Computed values

Q: What does HSE06 give for LiNi2IO6 (R3, rhombohedral)?
A: The computed direct gap Eg,dir is 3.893 eV and the maximum local spin moment is 1.726 Bohr magnetons.

Task: estimate the BEEF-vdW result for Mg5Cd3 (Cmmm).
Answer: N(E) within ~0.2 eV of EF 0.373 states/eV per atom

Task: estimate the PBEsol result for AlAsS4 (I-4, tetragonal).
Answer: computed band gap 1.4 eV

Task: estimate the r2SCAN-L result for CaAg6Ga2 (P4/mmm, tetragonal) (remark: doubtful: the k-mesh, or the interpolation on it, may be too coarse).
Answer: N(E) within ~0.2 eV of EF 0.300 states/eV per atom

Q: What does r2SCAN+SOC give for BaCa3Rh6Cu2 (R3m, rhombohedral)?
A: The N(E) within ~0.4 eV of EF is 0.868 states/eV per atom.

Task: estimate the r2SCAN result for GaB4As3PSb (P1, triclinic) (+2% isotropic strain within the (100) plane).
Answer: harmonic mean of the directional hole effective masses 0.222 m0, energy relative to the unstrained structure 10.71 meV per atom and average in-plane stress (tensile positive) 5.364 GPa

Task: estimate the MACE-MPA-0 (machine-learned potential) result for Al2Ga4SbPAs4 (Cm, monoclinic) (remark: without LO-TO splitting).
Answer: highest optical phonon frequency at Γ 385 cm⁻¹

Q: What does r2SCAN give for LuMg2La (Fm-3m, cubic)?
A: The N(E) within ~0.2 eV of EF is 1.024 states/eV per atom and the Fermi-surface average of vF is 3.269 10⁵ m/s.

Q: What does r2SCAN+rVV10 give for CuTaF6 (C2/m, monoclinic)?
A: The crystal density is 5.317 g/cm3, the avg. NN distance rNN is 1.943 Å, the lattice constant a is 8.704 Å, the cell length b is 5.826 Å, the length of lattice vector c is 5.116 Å and the β (conventional cell) is 120.3 degrees.

Task: estimate the r2SCAN+D3(BJ) result for MgAg2MoSe4 (I-4, tetragonal) (remark: not the ground state; doubtful).
Answer: effective mass of electrons 1.11 m0

Q: What does r2SCAN give for Ag3Cd2AsO6 (C2/m)?
A: The modulus of rigidity (Hill average) is 28.59 GPa, the Hill-averaged Young's modulus is 79.44 GPa, the ν (Hill average) is 0.389, the longitudinal wave speed cL in a polycrystal is 4.724 km/s and the shear sound speed (polycrystalline) is 2.010 km/s.

Task: estimate the PBEsol result for HfNbF6 (P4/mmm, tetragonal) (P4/mmm ordered phase, 33% dissimilar pairs).
Answer: N(E) within ~0.4 eV of EF 0.669 states/eV per atom and total energy with respect to the Fm-3m-ordered phase 7.665 meV per atom

Task: estimate the r2SCAN result for CoNi7Si2Ge2 (Pm, monoclinic) (under an applied pressure of 5 GPa).
Answer: lattice constant a 4.987 Å, cell length b 3.686 Å, length of lattice vector c 7.063 Å, crystal density 8.585 g/cm3, avg. NN distance rNN 2.306 Å and shortest Ge–neighbor distance in the first coordination shell 2.317 Å

As measured, LaC2 (tetragonal CaC2-type, I4/mmm) has a bulk modulus of 76.3 GPa (300 K, synchrotron powder XRD in diamond anvil cell).
Task: estimate the r2SCAN result for LaC2 (C2/c, monoclinic).
Answer: bulk modulus K 85 GPa

Q: What does PBEsol give for HfNiGa (P-62m, hexagonal) (+1.5% isotropic strain within the (0001) plane)?
A: The N(E) within ~0.2 eV of EF is 0.358 states/eV per atom, the energy relative to the unstrained structure is 4.778 meV per atom and the average in-plane stress (tensile positive) is 3.379 GPa.

Task: estimate the MACE-MPA-0+D3(BJ) (machine-learned potential) result for Sn3S2Se4 (P-3m1, trigonal) (P-3m1 ordered phase, 17% dissimilar pairs).
Answer: ΔHf -0.5 eV per atom